Simulation summary

We ran r2SCAN on VZrAs$_2$ [P6$_3$mc, no. 186] (fixed ZrTiAs$_2$ cell) and found that its magnetic moment is 0.54 μB/atom. When Ir$_2$CuRu [Fm-3m, no. 225] is calculated with SCAN, the magnetic moment is 0.00 μB/atom. We ran r2SCAN on NiMn$_2$Cr [Fm-3m, no. 225] (biaxial ε$_∥$ = +2.4%, (001) plane) and found that its magnetic moment is 3.00 μB/atom. When Na2MnSnS4 [I-4] is calculated with HSE06 (remark: doubtful: it relaxed to a cell whose proportions differ from the given one's by over 8%), the magnetic moment is 0.00 μB/atom. We ran PBEsol+SOC on CrFePt2 [I-4m2] and found that its magnetic moment is 0.10 μB/atom. We ran BLYP on MnFeF6 [R-3] (remark: not the ground state) and found that its magnetic moment is 1.06 μB/atom. We ran r²SCAN-L on L21 Ru$_2$VSi (at 5 GPa) (remark: not the ground state) and found that its magnetic moment is 0.25 μB/atom. We ran PBEsol on Ni$_3$Co [I4/mmm, no. 139] and found that its magnetic moment is 0.88 μB/atom. Measurements on Ni3Co (alloy, Fm-3m) find a saturation moment per atom of 0.9625 μB (magnetic induction). When CrInO$_2$ [R-3m, no. 166] (biaxial ε$_∥$ = +1%, (11-20) plane) is calculated with HSE06, the magnetic moment is 0.75 μB/atom. We ran HSE06 on Ba2SrMn2O8 [R-3m] (-0.75% biaxial strain in the (0001) plane) and found that its magnetic moment is 0.31 μB/atom. We ran SOGGA11 on Mo$_2$CrLi$_3$O$_6$ [C2/m, no. 12] (remark: not the ground state) and found that its magnetic moment is 0.14 μB/atom. When Au$_5$Ag$_3$V$_2$ [Amm2, no. 38] is calculated with r2SCAN, the magnetic moment is 0.49 μB/atom. When Sr6AlFeO2 [Fm-3m] (-1.5% uniaxial strain along [111]) is calculated with r2SCAN, the magnetic moment is 0.12 μB/atom. We ran AM05 on CeCuGe [P63/mmc] (+1.6% biaxial strain in the (0001) plane) and found that its magnetic moment is 0.28 μB/atom. In the lab, unstrained CeCuGe (P63/mmc) shows a saturation moment per atom of 0.4 μB (powder, 4.2 K, magnetization to 35 T extrapolated to zero field). When NiMgO$_2$ [Pmmm, no. 47] ([001] axis strained uniaxially by -4.5%) is calculated with r²SCAN+SOC, the magnetic moment is 0.00 μB/atom. When Al$_3$Co$_4$Ge [P4/mmm, no. 123] is calculated with LDA, the magnetic moment is 0.11 μB/atom. We ran HSE06 on Bi$_2$Mn$_2$Ba [I4/mmm, no. 139] (at 2 GPa) and found that its magnetic moment is 0.00 μB/atom. When FeLiO$_3$ [R-3, no. 148] is calculated with BEEF-vdW, the magnetic moment is 0.00 μB/atom. When AlFe [Imma, no. 74] (biaxial ε$_∥$ = +1%, (001) plane) is calculated with r2SCAN, the magnetic moment is 1.11 μB/atom. We ran LDA on NiCo$_3$Mo$_2$ [P-6m2, no. 187] and found that its magnetic moment is 0.30 μB/atom. When NiC$_2$N$_2$SeS [Cm, no. 8] is calculated with LDA, the magnetic moment is 0.25 μB/atom. When AuCuBaF$_6$ [C2, no. 5] is calculated with r²SCAN-L, the magnetic moment is 0.00 μB/atom. When OsNO$_2$F$_6$ [Cmmm, no. 65] (at 6 GPa) is calculated with optB88-vdW, the magnetic moment is 0.30 μB/atom. When RhIrFeGe [F-43m, no. 216] is calculated with LDA (VWN), the magnetic moment is 0.88 μB/atom. We ran MS1 on V$_2$LaBaO$_5$ [P4/mmm, no. 123] and found that its magnetic moment is 0.48 μB/atom. When VRhSb [F-43m] is calculated with MS2, the magnetic moment is 0.33 μB/atom. We ran r2SCAN on Co2FeSi [Fm-3m] (-1.2% uniaxial strain along [001]) and found that its magnetic moment is 1.49 μB/atom. Experiment gives unstrained Co2FeSi (Fm-3m) a saturation moment per atom of 1.468 μB. We ran r²SCAN+rVV10 on ZnMn$_3$S$_2$Te$_2$ [Pm, no. 6] (shear strain of +3.6% between the [001] and [010] directions) and found that its magnetic moment is 0.00 μB/atom. We ran AM05 on stannite-type InMn$_2$CuSe$_4$ [I-42m, no. 121] (biaxial ε$_∥$ = -2.25%, (001) plane) and found that its magnetic moment is 0.00 μB/atom. When Al$_5$CoTaTi [P4/mmm, no. 123] (fixed TiTaNbAl$_5$ cell) is calculated with r2SCAN, the magnetic moment is 0.49 μB/atom. We ran TM on NiAg$_2$GeS$_4$ [I-4, no. 82] and found that its magnetic moment is 0.25 μB/atom. We ran PBEsol+SOC on ZnCoZrSc [P4mm, no. 99] (shear strain of +3% between the [001] and [100] directions) and found that its magnetic moment is 0.14 μB/atom.